DFT results

## Pd5In2 in Cccm
DFT (LDA) results
calculated energy band gap: 0.00 eV

## orthorhombic barium strontium oxide BaSr3O8 in #69, -3% uniaxial strain along [001], other dimensions held
vdW-DF results
calculated energy band gap: 1.80 eV

## monoclinic lead zinc telluride PbZnTe2 in #12
hybrid DFT (HSE06) results
calculated energy band gap: 0.72 eV

## tetragonal AmOCl in #129, +0.75% uniaxial strain along [110]
hybrid DFT (HSE06) results
remark: doubtful
calculated energy band gap: 2.27 eV

## tetragonal Zn4O3S in #121
CAM-B3LYP results
calculated energy band gap: 5.27 eV

## orthorhombic strontium copper oxide SrCuO2 in #63, -3.6% uniaxial strain along [001], other dimensions held
hybrid DFT (HSE06) results
calculated energy band gap: 0.00 eV
experiment: unstrained SrCuO2 (Cmcm): band gap 1.42 eV (single crystal, 300 K, polarized absorption)

## NpAs2 in Cmce
hybrid DFT (HSE06) results
calculated energy band gap: 0.00 eV

## PtAgCuAl5 in P3m1
DFT (r2SCAN) results
calculated energy band gap: 0.00 eV

## tetragonal indium gallium nitride In3Ga2N5 in #119
DFT (LDA) results
remark: doubtful: the gap is so narrow that the bands may be crossed or inverted
calculated energy band gap: 0.08 eV

## tetragonal scandium zirconium titanium germanide ScZr4TiGe4 in #83
r2SCAN+SOC results
calculated energy band gap: 0.00 eV

## HfTi3Se8 in C2/m, at 2 GPa
vdW-DF2 results
calculated energy band gap: 0.00 eV

## monoclinic scandium tungsten nitride Sc3WN4 in #13
hybrid DFT (HSE06) results
calculated energy band gap: 0.00 eV

## Sb4SSeTe4, nanosheet, +2% uniaxial strain along a shortest lattice vector
revTPSS results
calculated energy band gap: 0.79 eV

## monoclinic In4Al2NSb5 in #6
v2-sregTM results
calculated energy band gap: 0.00 eV

## CuGa2Te4 in I-42m, started as Fmm2
rMS-RPBEl results
calculated energy band gap: 0.00 eV

## orthorhombic Nb3W6Ta2Mo intermetallic in #71, at 4.5 GPa
hybrid DFT (HSE06) results
calculated energy band gap: 0.00 eV

## MnPd2Li in Fm-3m
PBEsol+SOC results
calculated energy band gap: 0.00 eV

## monoclinic MgSbS2I in #12
hybrid DFT (HSE06) results
calculated energy band gap: 1.99 eV

## tetragonal CrCo8 intermetallic in #139, +2.4% uniaxial strain along [100]
DFT (LDA) results
remark: doubtful
calculated energy band gap: 0.00 eV

## GeHfO3 in Pm-3m
DFT (LDA) results
calculated energy band gap: 1.45 eV

## Zr2VAu in P4/mmm
hybrid DFT (HSE06) results
calculated energy band gap: 0.00 eV

## monoclinic lead titanium tin oxide Pb3Ti2SnO9 in #8, -4.5% uniaxial strain along [001]
DFT (r2SCAN) results
calculated energy band gap: 2.62 eV

## C6H6N4O2 in P-1, +3% biaxial strain in the (001) plane
HISS results
calculated energy band gap: 4.72 eV

## orthorhombic Mg3HfTi2Ni6 intermetallic in #65
hybrid DFT (HSE06) results
calculated energy band gap: 0.00 eV